r2SCAN+rVV10 predicts that fcc cobalt has a density of states within about 0.2 eV of the Fermi energy of 0.647 states/eV per atom, a mean magnitude of the group velocity on the Fermi surface of 5.377 10⁵ m/s, a spin polarisation near the Fermi level of -61.32 %, an isotropic shear modulus μ (Hill approximation) of 112.1 GPa, an E$_{VRH}$ of 288.1 GPa and a C$_{11}$ of 297.8 GPa. As measured, Co (Fm-3m) has a Young's modulus of 199.7 GPa (β (fcc), 298 K) and a C11 of 225 GPa (298 K). As measured, Co (P63/mmc) has a shear modulus of 80 GPa (298 K). LDA (VWN) gives NbRuCo2 in P4/mmm a density of states within about 0.2 eV of the Fermi energy of 1.031 states/eV per atom and a mean magnitude of the group velocity on the Fermi surface of 3.306 10⁵ m/s. PBEsol gives Ba2TiRuO6 in P4/mmm a density of states within about 0.2 eV of the Fermi energy of 0.369 states/eV per atom, a spin polarisation near the Fermi level of 8.01 %, an isotropic shear modulus μ (Hill approximation) of 103.3 GPa, an E$_{VRH}$ of 261.1 GPa, a C$_{11}$ of 304.6 GPa and a C$_{12}$ of 142.2 GPa. optB88-vdW gives trigonal MoZrSe$_{3}$Te in P3m1, no. 156 a density of states within about 0.2 eV of the Fermi energy of 0.411 states/eV per atom. RPBE predicts that tetragonal Pd$_{6}$FeMn in P4/mmm, no. 123 (+1.5% biaxial strain in the (001) plane, other dimensions held) has a density of states within about 0.2 eV of the Fermi energy of 0.715 states/eV per atom, a spin polarisation near the Fermi level of -22.24 % and a largest on-site spin moment of 4.074 μ_B. SCAN predicts that tetragonal MoGeSi in I4mm, no. 107 (+1.6% biaxial strain in the (001) plane) (remark: doubtful) has a density of states within about 0.2 eV of the Fermi energy of 0.069 states/eV per atom. PBEsol+SOC predicts that C16 RhZr$_{2}$ (-1.5% biaxial strain in the (001) plane) has a density of states within about 0.2 eV of the Fermi energy of 1.270 states/eV per atom. PBE+D3 gives hexagonal SbAgSn$_{2}$Al$_{2}$ in P$\bar{6}$m2, no. 187 (at 1.5 GPa) (remark: doubtful) a density of states within about 0.2 eV of the Fermi energy of 0.338 states/eV per atom. PBE predicts that cubic SRO in Pm$\bar{3}$m, no. 221 (remark: doubtful) has a density of states within about 0.2 eV of the Fermi energy of 0.505 states/eV per atom. PBEsol gives Cu in Fm-3m (+1.6% uniaxial strain along [110], other dimensions held) a density of states within about 0.2 eV of the Fermi energy of 0.301 states/eV per atom, a mean magnitude of the group velocity on the Fermi surface of 10.83 10⁵ m/s, a total energy per atom referenced to zero strain of 2.313 meV per atom and a uniaxial stress (+ tensile, − compressive) of 3.861 GPa. SCAN predicts that cubic AlAgTa$_{6}$ in Pm$\bar{3}$, no. 200 (-0.75% biaxial strain in the (001) plane) has a density of states within about 0.2 eV of the Fermi energy of 1.244 states/eV per atom. PBEsol predicts that Fe2CoNi in P4/mmm has a density of states within about 0.2 eV of the Fermi energy of 1.177 states/eV per atom, a spin polarisation near the Fermi level of -75.20 % and a largest on-site spin moment of 2.681 μ_B.